Calculated properties

zinc-blende CdTe (space group F-43m), +1.5% biaxial strain in the (001) plane
functional: DFT-LDA
computed smallest direct gap: 0.492 eV
experiment: unstrained CdTe (F-43m): band gap 1.45 eV (bulk)

wurtzite ZnO (space group P63mc)
functional: PBE0@PBE
computed smallest direct gap: 3.286 eV
experiment: band gap 3.37 eV (powder, 10 K, photoluminescence)

rocksalt BaS (space group Fm-3m)
functional: HSE06 hybrid DFT
computed smallest direct gap: 3.218 eV
experiment: smallest direct gap 3.94 eV (NaCl type, single crystal, 2 K, direct gap at X point)

ZnSe, under biaxial strain of +2% in the (001) plane
functional: GW (G₀W₀@PBE)
computed smallest direct gap: 2.196 eV
experiment: unstrained ZnSe (cubic, F-43m): band gap 2.6 eV

zincblende BAs, under biaxial strain of -1.2% in the (111) plane
functional: HSE06 hybrid DFT
computed smallest direct gap: 3.972 eV
experiment: unstrained BAs (zinc blende, F-43m): smallest direct gap 4.12 eV (300 K, spectroscopic ellipsometry)

chalcopyrite LiGaTe<sub>2</sub>, at a pressure of 2 GPa
functional: r2SCAN meta-GGA
computed smallest direct gap: 2.475 eV
experiment: LiGaTe2 (chalcopyrite, I-42d) at ambient pressure: band gap 2.31 eV

Ga<sub>2</sub>AlN<sub>3</sub> (space group I-4m2), lattice fixed to that of In<sub>2</sub>AlN<sub>3</sub>
functional: GW (G₀W₀@PBE)
computed smallest direct gap: 1.875 eV
experiment: Ga2AlN3 (alloy, P63mc): band gap 4.09 eV (film, photoluminescence peak)

B3 BeTe
functional: DFT (PBEsol)
computed smallest direct gap: 3.593 eV
experiment: smallest direct gap 4.1 eV (zinc blende, 300 K, optical reflection)

cubic perovskite KMgF<sub>3</sub>
functional: HSE06@PBE
computed smallest direct gap: 9.832 eV

InAlPAs (space group Pmm2), -0.5% biaxial strain in the (001) plane
functional: DFT (PBEsol)
computed smallest direct gap: 1.015 eV

3R-CuLaO<sub>2</sub>
functional: r2SCAN meta-GGA
computed smallest direct gap: 2.791 eV

hexagonal La<sub>2</sub>O<sub>2</sub>S (space group P-3m1), under biaxial strain of +4.5% in the (0001) plane
functional: HSE06@PBE
computed smallest direct gap: 5.096 eV

rocksalt RbBr (space group Fm-3m)
functional: DFT (PBEsol)
computed smallest direct gap: 4.216 eV
experiment: band gap 7.2 eV (rock salt, mostly low-temperature values)

KSnP (space group P6<sub>3</sub>mc)
functional: DFT (PBEsol)
computed smallest direct gap: 0.917 eV

hexagonal diamond Si (space group P6<sub>3</sub>/mmc)
functional: rSCAN
computed smallest direct gap: 1.207 eV
experiment: Si (Fd-3m): smallest direct gap 3.37 eV (298 K)

AlN
functional: HSE06 hybrid DFT
computed smallest direct gap: 5.486 eV
experiment: band gap 6.2 eV (2H, 300 K)

cristobalite-like BPO<sub>4</sub>, under biaxial strain of +1.5% in the (001) plane
functional: DFT (PBEsol)
computed smallest direct gap: 7.423 eV

SnZrSe<sub>4</sub> (space group I-4), lattice fixed to that of SnGeSe<sub>4</sub>
functional: MS2
computed smallest direct gap: 1.721 eV

rock-salt NaCl (space group Fm-3m), -0.8% uniaxial strain along [110]
functional: GW (G₀W₀@PBE)
computed smallest direct gap: 8.061 eV
experiment: unstrained NaCl (Fm-3m): band gap 8.5 eV

PbTiO<sub>3</sub> (space group P4mm), under biaxial strain of +1% in the (001) plane
functional: GW (G₀W₀@PBE)
computed smallest direct gap: 3.702 eV

LiPN2 (space group I-42d), at 20 GPa
functional: r2SCAN meta-GGA
computed smallest direct gap: 4.970 eV

LiPF<sub>6</sub> (space group R-3)
functional: GW (G₀W₀@PBEsol)
computed smallest direct gap: 13.02 eV

minrecordite (CaZnC<sub>2</sub>O<sub>6</sub>)
functional: PBE0@PBE
computed smallest direct gap: 8.018 eV

zincblende BP (space group F-43m), at a pressure of 20 GPa
functional: PBE+D3
computed smallest direct gap: 3.595 eV
experiment: BP (F-43m): smallest direct gap 4.25 eV (film, photo- and electroreflectance)

rock-salt NaF (space group Fm-3m)
functional: GW (G₀W₀@PBEsol)
computed smallest direct gap: 10.65 eV
experiment: band gap 11.6 eV (NaCl structure)

InP, -1% uniaxial strain parallel to [111]
functional: DFT-LDA
computed smallest direct gap: 0.418 eV
experiment: unstrained InP (cubic (-43m), F-43m): band gap 1.35 eV

AlGa<sub>2</sub>P<sub>2</sub>As (space group I-4m2)
functional: rSCAN
computed smallest direct gap: 1.823 eV

ordered Mg<sub>0.5</sub>Hg<sub>0.5</sub>S (space group P-4m2), -1% uniaxial strain parallel to [001]
functional: PBE0
computed smallest direct gap: 2.861 eV

antifluorite Rb<sub>2</sub>Te (space group Fm-3m), -3% uniaxial strain parallel to [001]
functional: HSE06 hybrid DFT
computed smallest direct gap: 2.795 eV

4H-ZnS (space group P6<sub>3</sub>mc), P63mc starting geometry
functional: HSEsol
computed smallest direct gap: 3.374 eV
experiment: band gap 3.85 eV (4H)

rocksalt MgSe (space group Fm-3m), at a pressure of 1.5 GPa
functional: HSE06 hybrid DFT
computed smallest direct gap: 3.783 eV
experiment: MgSe (zincblende, F-43m) at ambient pressure: band gap 4.0 eV

LiCoSe<sub>2</sub> (space group R-3m)
functional: PBEsol0
computed smallest direct gap: 2.389 eV